| Crystal | Space group | Case | Method | Remark | Result | observed |
|---|---|---|---|---|---|---|
| B2 TiRu | - | - | MS0 | - | computed band-gap energy 0.00 eV | band gap = 0 eV (B2, a metal, no gap) |
| cubic TiAuGa intermetallic | No. 216 | - | MS2 | - | computed minimum direct band gap 0.999 eV | - |
| GeSi3 | P-4m2 | - | PBEsol | without LO-TO splitting | highest optical phonon frequency at Γ 487 cm^-1 | Si0.75Ge0.25 (diamond-type random alloy, Fd-3m): highest zone-centre phonon = 502 cm⁻¹ (film, 300 K, Raman scattering) |
| trigonal ScPd2AgGa2 intermetallic | No. 164 | - | HSE06 | - | computed band-gap energy 0.00 eV | - |
| trigonal strontium europium copper arsenide (SrEuCu2As2) | No. 164 | on the lattice of SrCaCu2As2 | PET-OMat-S (machine-learned potential) | without LO-TO splitting | highest optical phonon frequency at Γ 211 cm^-1 | - |
| In3GaSe2S2 | R3m | -1.5% uniaxial strain along [11-20] | r2SCAN+D3(BJ) | - | a-axis lattice constant 3.873 Å; cell length c 49.38 Å; volumetric mass density 4.989 g/cm3; mean distance to the closest neighbouring atom 2.530 Å; distance from indium to the closest atom in its first coordination shell 2.516 Å; distance from indium to the furthest atom in its first coordination sphere 2.782 Å | - |
| tetragonal Ba10CaLa intermetallic | No. 139 | - | r2SCAN | without LO-TO splitting | highest optical phonon frequency at Γ 107 cm^-1 | - |
| orthorhombic Cu6SnMoSe4S4 | No. 44 | - | r2SCAN | - | formation energy from the elements -0.46 eV/atom | - |
| monoclinic hafnium vanadium platinum sulfide (HfV2PtS8) | No. 12 | - | PBEsol | - | lowest optical phonon frequency at Γ (imaginary shown as negative) -78.01 cm^-1 | - |
| tetragonal lithium thallium gallium telluride (Li2TlGaTe4) | No. 82 | - | PBEsol+D3 | - | volume 30.4 Å3/atom | - |
| rhombohedral Sr2STe | No. 160 | - | PBEsol | - | volume 31.4 Å3/atom | - |
| tetragonal Ta3In intermetallic | No. 123 | -1.2% biaxial strain in the (100) plane | r2SCAN | without LO-TO splitting | highest optical phonon frequency at Γ 187 cm^-1 | - |
| rhombohedral LiScAlBiO6 | No. 146 | +3% uniaxial strain along [1-100] | HSE06 | - | computed band-gap energy 2.67 eV | - |
| monoclinic Sr2Ca2Zn2BiAs3 | No. 8 | - | PBEsol | - | volume 25.7 Å3/atom | - |
| tetragonal YRhNiB2C | No. 119 | - | LAK | - | volume 11.8 Å3/atom | - |
| Zr2VC2N | I4/mmm | on the lattice of Zr2TaC2N | r2SCAN | - | direction-averaged ρλ 15.15 10⁻¹⁶ Ω m²; ρλ perpendicular to the c-axis 19.77 10⁻¹⁶ Ω m²; ρλ along the c-axis 10.33 10⁻¹⁶ Ω m² | - |